Simulation summary

CaLaAgSSe₂ [Cmcm] was studied in WC, where its atomic volume equals 24.1 Å³ per atom.
MgP4O8 [P-1] was studied in r²SCANh, where its calculated E_gap equals 1.66 eV.
Within r²SCAN, ordered Ta₀.₅Nb₀.₅C [Pm] is found to have an electronic density of states near the Fermi level (within about 0.4 eV) of 0.325 states/eV per atom and an energy relative to the P2/m ordering of 1.214 meV per atom.
TaIrGe [P4̄2m] was studied in optB86b-vdW (remark: doubtful: it includes the strain energy of another functional's geometry), where its E_form equals -0.35 eV atom⁻¹.
Within DFT-LDA, alpha-Li₂O is found to have a modulus of rigidity (Hill average) of 73.52 GPa, a Young's modulus E in the Hill approximation of 171.6 GPa, a c11 of 215.2 GPa, a c12 of 21.17 GPa and a c44 of 61.00 GPa. In the lab, it shows a Young's modulus of 140 GPa (ceramic), a C11 of 202 GPa (300 K, inelastic neutron scattering), a C12 of 21.5 GPa (300 K, inelastic neutron scattering) and a C44 of 67 GPa.
Within PET-OMat-S (machine-learned potential), Y₃Co₂Zn₄ [P6̄] is found to have an atomic volume of 18.6 Å³ per atom.
Sc₆In₂N [Fm3̄m] was studied in rSCAN (remark: doubtful: it includes the strain energy of another functional's geometry), where its E_form equals -0.85 eV atom⁻¹.
Rh₂ZnPdBi₈ [Fmmm] was studied in r²SCAN, where its lattice parameter a equals 9.529 Å, its b equals 9.598 Å, its cell length c equals 13.67 Å, its ρ equals 10.88 g/cm3 and its avg. NN distance rNN equals 2.910 Å.
Within MEAM (force field), MnFe₅CoNi [Immm] (-3% (001) biaxial strain) is found to have an energy relative to the unstrained structure of 6.979 meV per atom and a mean in-plane stress σ∥ (positive = tensile) of -2.478 GPa.
Within HSE, Sn3Ge3Se5Te [P4mm] (+1.6% biaxial strain in the (001) plane) is found to have a lattice parameter a of 4.237 Å, a cell length c of 17.90 Å, a ρ of 5.667 g/cm3, an avg. NN distance rNN of 2.710 Å, a shortest Te nearest-neighbour distance of 2.809 Å and a longest Te bond length in the first coordination shell of 3.280 Å.
Within MACE-MPA-0+D3(BJ) (machine-learned potential), LiAuH2S2 [Pm] (at 9 GPa) is found to have an atomic volume of 12.5 Å³ per atom.
Cd5ZnS2Te4 [Cm] was studied in DFT-LDA, where its calculated E_gap equals 0.40 eV.